Simulation summary

Q: What does HSE give for K₂TlBr₃ [#71]?
A: The computed VBM–CBM gap is 4.55 eV.

Task: estimate the HSE result for SrAgSbSe3 [P21/m].
Answer: computed VBM–CBM gap 1.18 eV

Q: What does HSE give for the (100) surface of Ni4Zn3Ge [I4/mmm] (5.7 Å film)?
A: The computed VBM–CBM gap is 0.00 eV.

Q: What does SOGGA give for a sheet of InPbClI2 [Cmcm] (2 layers)?
A: The computed VBM–CBM gap is 2.14 eV.

Q: What does GGA-PBEsol give for a (101̄0)-oriented slab of CaZnPb (≈12-Å-thick layer)?
A: The computed VBM–CBM gap is 0.00 eV.

Task: estimate the r²SCAN result for Nb₃V₃Pt₂ (101̄0) [#155] (4.0 Å thick).
Answer: computed VBM–CBM gap 0.00 eV

Task: estimate the HSE result for a (001)-oriented slab of TiNiAl₂ (slab thickness of about 12 Å, indexed in the ordered cell, Al atoms nearest the surface replaced with Ge).
Answer: computed VBM–CBM gap 0.00 eV

Q: What does HSE give for Cs3RbGe2Cl6Br2 [Amm2]?
A: The computed VBM–CBM gap is 2.39 eV.

Task: estimate the GGA-PBEsol result for LaAuO (112̄0) [#166] (4.1 Å thick).
Answer: computed VBM–CBM gap 1.28 eV

Q: What does LDA give for NbNi₂ (0 0 1) [#63] (11.0 Å thick)?
A: The computed VBM–CBM gap is 0.00 eV.

Q: What does r²SCAN give for BaRhCu₂ (112̄0) [#160] (6.4 Å thick)?
A: The computed VBM–CBM gap is 0.00 eV.

Q: What does HISS give for a (112̄0)-oriented slab of FrLuS₂ (slab thickness of about 8 Å, indexed in the ordered cell, Fr atoms nearest the surface replaced with K)?
A: The computed VBM–CBM gap is 3.57 eV.

Task: estimate the HSE result for beta-AgGaO₂ (0 1 0) (14.2 Å thick).
Answer: computed VBM–CBM gap 1.81 eV
Experiment gives bulk AgGaO2 (Pna21) a band gap of 2.2 eV (powder).

Task: estimate the HSE result for paramontroseite VO₂ (1 0 0) (4.6 Å thick) (remark: doubtful).
Answer: computed VBM–CBM gap 1.23 eV
Measurements on bulk VO2 (phase not stated) find a band gap of 0.61 eV (semiconducting phase, from analysis of transport data, electrical measurements).

Task: estimate the HSE result for Ag₂Cu [#129].
Answer: computed VBM–CBM gap 0.00 eV

Task: estimate the HSE result for CuRu₂PtZn [#15].
Answer: computed VBM–CBM gap 0.00 eV

Task: estimate the HSE result for Pb3Sn2S5 [C2/m].
Answer: computed VBM–CBM gap 0.26 eV

Task: estimate the HSE result for the (100) surface of YCuBC [P4/nmm] (3.5 Å film).
Answer: computed VBM–CBM gap 0.00 eV

Task: estimate the HSE result for CoNi₄Al₅ (1 1 0) [#12] (7.6 Å thick).
Answer: computed VBM–CBM gap 0.00 eV

Q: What does HISS give for Ti3Ru4Al [Fmmm]?
A: The computed VBM–CBM gap is 0.00 eV.

Task: estimate the HSE result for Sc3Hf2N4 [C2/m].
Answer: computed VBM–CBM gap 0.00 eV

Q: What does HSE give for Zr₂TiV₆Mn₃ [#71]?
A: The computed VBM–CBM gap is 0.00 eV.

Q: What does HSE give for RuRh₂Pt (1 0 0) [#119] (7.6 Å thick)?
A: The computed VBM–CBM gap is 0.00 eV.

Q: What does GGA-PBEsol give for KSmS₂ (112̄0) [#166] (4.1 Å thick)?
A: The computed VBM–CBM gap is 0.00 eV.